DFT results

When Cd3Hg2STe4 [R3m] is calculated with HSE06, the computed band gap is 0.7 eV. When RuTe5 [No. 65] is calculated with MACE-MPA-0 (machine-learned potential) (remark: doubtful: it relaxed to a cell whose proportions differ from the given one's by over 8%), the volume is 30 Å³ per atom. We ran PBEsol+DMFT on AlAgNiTa [No. 216] and found that its largest lasting moment of a d shell in the paramagnet is 0.054 μB, its largest instantaneous moment of a d shell is 1.045 μB and its mass enhancement of the quasiparticles is 1.122. We ran WC on ordered Li3As0.5Sb0.5 [No. 187] and found that its lowest optical phonon at the zone centre (negative if imaginary) is 68.23 cm⁻¹. We ran r²SCAN on MoV2TaO6 [No. 146] ((0001) biaxial strain, ε∥ = +1.6%, ε⊥ = 0) and found that its computed band gap is 0.0 eV. When ordered Rh5Sn0.5Ge2.5 [No. 6] is calculated with PBEsol, the formation energy is -0.5 eV per atom. We ran PBEsol on GaAlHf6N [No. 156] (using the Hf6InGaN cell parameters) and found that its density of states within about 0.2 eV of the Fermi level is 0.947 states/eV per atom. Experiment gives Cd2SrP2 (P-3m1) a band gap of 1.29 eV (a direct gap, at 298 K, by photoluminescence, on a powder). We ran HSE06 on Cd2SrP2 [No. 164] and found that its computed smallest direct gap is 1.517 eV. We ran PBEsol on Fe2La2O3S2 [No. 139] (ferromagnetic order) (remark: doubtful) and found that its net magnetic moment is 0.7 μB per atom. When AlRe4W [No. 216] is calculated with MACE-MPA-0 (machine-learned potential), the bulk modulus is 334 GPa. When MgNiZn10 [Imm2] (on the lattice of NiPdZn10) is calculated with r²SCAN, the computed band gap is 0.0 eV. When Bi3Ba2Au8Sb [No. 6] is calculated with WC (remark: doubtful: it includes the strain energy of another functional's geometry), the formation energy is -0.3 eV per atom.